With DFT-LDA, we obtain for scheelite-type NaO4I (space group I41/a) a ΔH<sub>f</sub> of -0.77 eV/atom. Measurements on NaO4I (I41/a) find a formation enthalpy of -429.3 kJ/mol (298.15 K).
Calculations on CoPdSn<sub>4</sub> (space group P4/mmm, no. 123) with RPBE yield a ΔH<sub>f</sub> of -0.09 eV/atom.
Calculations on Rh<sub>2</sub>AuAg (space group P2/m, no. 10) with DFT (PBEsol) yield a ΔH<sub>f</sub> of 0.21 eV/atom.
With DFT (PBEsol), we obtain for ZrTiSiGe (space group Pmm2) a ΔH<sub>f</sub> of -0.59 eV/atom.
With MACE-MPA-0 (machine-learned potential), we obtain for Ta3Mo3Co7 (space group R3m) a ΔH<sub>f</sub> of -0.18 eV/atom.
Calculations on AgRu3 (space group Pm-3m) with DFT (PBEsol) yield a ΔH<sub>f</sub> of 0.62 eV/atom.
Calculations on VTa2NbC4 (space group Pmm2) with DFT (r2SCAN) yield a ΔH<sub>f</sub> of -0.66 eV/atom.
With DFT (PBE), we obtain for Ge<sub>3</sub>Si<sub>5</sub> (space group Amm2, no. 38) (remark: doubtful: it includes the strain energy of another functional's geometry) a ΔH<sub>f</sub> of 0.03 eV/atom.
With DFT (PBEsol), we obtain for In<sub>2</sub>Ga<sub>2</sub>N<sub>3</sub>As (space group Pmm2, no. 25) a ΔH<sub>f</sub> of -0.07 eV/atom.
With DFT (PBEsol), we obtain for β-Si<sub>3</sub>N<sub>4</sub> (started as P63) a ΔH<sub>f</sub> of -1.26 eV/atom. Experimentally, Si3N4 (P63/m) has a formation enthalpy of -828 kJ/mol (powder, 298.15 K, fluorine combustion calorimetry).
Calculations on Li2CdCoF7 (space group Ima2) with PBE+U yield a ΔH<sub>f</sub> of -2.60 eV/atom.
Calculations on Hg<sub>3</sub>P<sub>2</sub> (space group Pn-3m, no. 224) with SevenNet-0 (machine-learned potential) yield a ΔH<sub>f</sub> of 0.45 eV/atom.
With DFT-LDA, we obtain for Si6C5Ge (space group P3m1) (remark: doubtful: it includes the strain energy of another functional's geometry) a ΔH<sub>f</sub> of -0.06 eV/atom.
Calculations on W4Se3Te5 (space group Pm) with r2SCAN+D3(BJ) yield a ΔH<sub>f</sub> of -0.23 eV/atom.
With PET-MAD-S 1.6+D3(BJ) (machine-learned potential), we obtain for AlPS<sub>4</sub> (space group P-42c, no. 112) a ΔH<sub>f</sub> of -0.77 eV/atom.
With DFT (r2SCAN), we obtain for Pt<sub>2</sub>Ge (space group Pnma, no. 62) (remark: doubtful: it includes the strain energy of another functional's geometry) a ΔH<sub>f</sub> of -0.35 eV/atom.